PBEsol gives double perovskite Sr2AlTaO6 (uniaxially strained by +2.4% along [001]) a theoretical band gap of 3.47 eV. HSE06 predicts that CaCl4 in P-1 (on the lattice of SrCl4) has a theoretical band gap of 4.08 eV. WC gives Pd2InAl in P4/mmm, no. 123 a theoretical band gap of 0.00 eV. AK13 gives Ba4Hf3TiO12 in Amm2, no. 38 a theoretical band gap of 3.38 eV. HSE06 gives MgZnGeO4 in Imma, no. 74 (lattice fixed to that of MgZnSnO4) a theoretical band gap of 3.52 eV. optB88-vdW predicts that Mg4Te3Se in Pmm2 has a theoretical band gap of 2.07 eV. GW (G₀W₀@r²SCAN) predicts that Si3GeO8 in Pmmm, no. 47 has a theoretical band gap of 7.20 eV. vdW-DF-C09 predicts that SiSeS in P2/m, no. 10 has a theoretical band gap of 0.59 eV. HSE06 predicts that MgAlGaSnAs4 in I-4, no. 82 has a theoretical band gap of 1.50 eV. HSE06 gives BaRaPd2O6 in P3m1 a theoretical band gap of 3.39 eV. HSEsol predicts that GaTaSe4 in P2/c, no. 13 has a theoretical band gap of 0.52 eV. HSE06 predicts that Cd2HgMgTe4 in Pmm2, no. 25 has a theoretical band gap of 1.40 eV. LDA gives Ni2CuAl in Fm-3m, no. 225 a theoretical band gap of 0.00 eV. optB88-vdW gives SrBi2O4 in C2/m a theoretical band gap of 2.68 eV. HSE06 predicts that LiBiS2 in R-3m, no. 166 ((0001)-plane biaxial strain: +1.5%, cell clamped out of plane) has a theoretical band gap of 2.00 eV. HSE06 gives Li4SnSiS6 in Cm a theoretical band gap of 3.53 eV. HSE06 predicts that HfIrAs in F-43m, no. 216 (lattice fixed to that of TiIrAs) has a theoretical band gap of 1.09 eV. HSE06 gives RbBiSeTe in R3m, no. 160 a theoretical band gap of 1.70 eV. Measurements on unstrained ZnGeAs2 (chalcopyrite, I-42d) find a band gap of 1.15 eV (300 K). HSE06 gives chalcopyrite ZnGeAs2 ((001)-plane biaxial strain: +3.6%, cell clamped out of plane) a theoretical band gap of 0.43 eV. M11 gives Pb3SnO6 in R-3, no. 148 a theoretical band gap of 6.53 eV. HSE06 gives SnMgSe2 in P63mc, no. 186 (uniaxially strained by -0.8% along [1-100]) a theoretical band gap of 1.43 eV. In experiments on SbF3 (Ama2), the optical gap is 4.3 eV (UV-vis-NIR absorption edge). HSE06+D3 predicts that SbF3 in Ama2, no. 40 has a theoretical band gap of 5.62 eV. vdW-DF-cx gives Ba2SnSbO6 in Fm-3m, no. 225 a theoretical band gap of 0.00 eV. PBEsol predicts that SrAs2Sc2O7 in R32 has a theoretical band gap of 3.99 eV.